Calculations on the (001) facet of EuTe (europium monotelluride) (Fm$\bar{3}$m) (d$_{slab}$ = 6.4 Å) with GGA-PBEsol yield a magnetic moment of 3.50 μ_B/atom.

Experimentally, CrO3 (Ama2) has a band gap of 2.0 eV. With revPBE, we obtain for CrO$_{3}$ (chromic anhydride) (Ama2) a theoretical maximum bandgap in the neighbourhood of the Fermi energy of 1.987 eV and a theoretical E$_{LUMO}$ − E$_{HOMO}$ of 1.987 eV.

In experiments on ScAlO3 (perovskite, Pnma), the shear modulus is 140 GPa (isotropic aggregate value). Calculations on ScAlO3 (C2/m) with rigid-ion Morse (force field) yield a Voigt–Reuss–Hill shear modulus of 85.15 GPa and a Young's modulus E in the Hill approximation of 222.6 GPa.

Calculations on a sheet of InGaSe2 (R3m) (1 layer) with r²SCAN (remark: doubtful) yield an electron affinity (EA) of 4.36 eV.

With GGA-PBE, we obtain for the (100) facet of BaCuCoAs$_{2}$ (I$\bar{4}$m2) (d$_{slab}$ = 8.3 Å) a surface energy σ of 0.60 J m-2.

With r2SCAN+SOC, we obtain for Se substituting for S in TaSnS2 (P63/mmc) (1 in 16) (remark: doubtful: it includes the strain energy of another functional's geometry) a substitution energy of 0.60 eV.

Calculations on the (11$\bar{2}$0) facet of Nb$_{2}$CN (P3m1) (d$_{slab}$ = 9.8 Å) with GGA-PBE yield a D(E) averaged from about 0.2 eV below to about 0.2 eV above E$_{F}$ of 0.559 states/eV per atom.

Calculations on Sn substituting for Sb (site 1 of 3) in a sheet of BiSb3Se6 (1 in 6) with MACE-MPA-0 (machine-learned potential) yield a substitution energy of -0.37 eV.

Experimentally, NaFeAs (P4/nmm) has a work function of 2.45 eV (on the (001) face, by laser photoemission, on a cleaved crystal). Calculations on the (100) facet of NaFeAs (sodium iron arsenide) (P4/nmm) (d$_{slab}$ = 5.9 Å) with GGA-PBE yield a work function Φ of 3.22 eV.

Calculations on the (10$\bar{1}$0) facet of Sc$_{2}$AlN$_{3}$ (P$\bar{3}$m1) (d$_{slab}$ = 8.1 Å) with GGA-PBEsol yield a valence band maximum below the vacuum level of 3.96 eV.

With WC, we obtain for ScBiO$_{3}$ (R3c) a formation energy from the elements of -2.47 eV atom⁻¹.

Calculations on N substituting for O (6-fold site) in BaSrTi2O6 (I4mm) (1 in 18) with GGA-PBEsol yield a substitution energy of 5.17 eV.

With GGA-PBE, we obtain for the (10$\bar{1}$0) facet of AlCu (R$\bar{3}$m) (d$_{slab}$ = 5.6 Å) a surface energy σ of 1.05 J m-2.

As measured, Ag (Fm-3m) has a mean surface energy of 1.1 J/m² (solid-vapour, at the melting point). With GGA-PBEsol, we obtain for the (0001) facet of 4H-metallic silver (d$_{slab}$ = 11.7 Å) a surface energy σ of 1.00 J m-2.

Calculations on the (001) surface of CoCu (P2/m) (14.2 Å film) with SevenNet-0 (machine-learned potential) yield a surface energy σ of 1.53 J m-2.

With GGA-PBEsol, we obtain for silicon-site aluminum in FeB-type zirconium monosilicide (12.5% Al doping, -1.6% biaxial strain in the (001) plane) a D(E) averaged from about 0.4 eV below to about 0.4 eV above E$_{F}$ of 0.326 states/eV per atom.

With GGA-PBEsol, we obtain for the (11$\bar{2}$0) facet of InAlNSb (P3m1) (d$_{slab}$ = 5.8 Å) a mean NN distance of 2.099 Å, a z$_{max}$ − z$_{min}$ of the slab's atomic positions of 4.958 Å and a minimum atomic pair distance r$_{min}$ of 1.799 Å.

Calculations on a neutral bismuth-site vacancy in BiSbTe$_{3}$ (R3m) (35 atoms per supercell) with PBE+D3(BJ) (remark: doubtful) yield a net spin magnetisation per cell of 0.098 μB and a largest atomic spin magnetic moment of 0.008 μB.

Calculations on MnRhP4 (P2/m) with r²SCAN yield a magnetic moment of 0.03 μ_B/atom.

With GGA-PBEsol, we obtain for a slab cut parallel to the (100) plane of InAl$_{6}$ (roughly 14 Å in thickness, corresponding to a {221} face of the cubic parent) a work function Φ of 4.04 eV.

With LDA, we obtain for the (010) facet of La$_{2}$YScO$_{6}$ (Cm) (d$_{slab}$ = 7.5 Å) a valence band maximum below the vacuum level of 4.58 eV.

With GGA-PBEsol, we obtain for AlMo (P2/m) a crystal density of 6.709 g/cm^3, a mean NN distance of 2.645 Å, a lattice parameter a of 2.696 Å, a b lattice parameter of 4.501 Å, a c of 7.555 Å and a lattice angle β of the conventional cell of 95.31 deg.

Calculations on Ge substituting for Al (site 1 of 5) in InAl5N6 (P3m1) (1 in 20) with r²SCAN (remark: doubtful: it includes the strain energy of another functional's geometry) yield a substitution energy of 3.93 eV.

Calculations on a free-standing 2D crystal of Pb$_{2}$Sn$_{2}$SeS$_{5}$ with LDA yield a formation energy from the elements of -0.38 eV atom⁻¹.

Calculations on a free-standing 2D crystal of BaSrBi$_{4}$O$_{8}$ with GGA-PBE yield an alloy formation energy referenced to the corresponding SrBi$_{2}$O$_{4}$ and BaBi$_{2}$O$_{4}$ sheets of 3.875 meV atom⁻¹.

Experiment gives SiC (phase not stated) an ionisation energy of 6.46 eV (p-type; sum of electron affinity and band gap). With GGA-PBEsol, we obtain for the (100) facet of SiC (carborundum) (C2/m) (d$_{slab}$ = 10.0 Å) a valence band maximum below the vacuum level of 4.18 eV.

With r²SCAN, we obtain for neutral antisite silicon on the germanium sublattice (site 2 of 2) in GeSi$_{6}$ (Cm) (42 atoms per supercell) an average nearest-neighbor outward relaxation at the defect site of -0.034 Å and a maximum host-atom displacement of 0.036 Å.

With r²SCAN, we obtain for a neutral interstitial boron atom in CsCl-type ruthenium monosilicide (32-site supercell, μ_Ru at the Ru-rich limit) (remark: doubtful: it includes the strain energy of another functional's geometry) an E$_{form}$ of 3.31 eV.

Calculations on MgSnZn$_{8}$O$_{10}$ (P$\bar{4}$) with mBJ yield a theoretical band-gap energy of 1.65 eV.

With GGA-PBE, we obtain for the (100) facet of Pb$_{5}$SSe$_{4}$ (Immm) (d$_{slab}$ = 6.5 Å) a surface energy σ of 0.47 J m-2.

With MACE-MPA-0 (machine-learned potential), we obtain for titanium-site scandium (site 2 of 3) in TiSiC$_{2}$ (P3m1) (1-in-9 replacement) a substitution energy of 0.30 eV.

With HSE06, we obtain for cadmium-site copper (site 1 of 2) in MgCd$_{2}$ZnO$_{4}$ (P3m1) (1-in-8 replacement) (remark: doubtful: differences from other cells or methods may come from unequal k-meshes, smearings or other settings) a net spin magnetisation per cell of 0.001 μB and a largest atomic spin magnetic moment of 0.001 μB.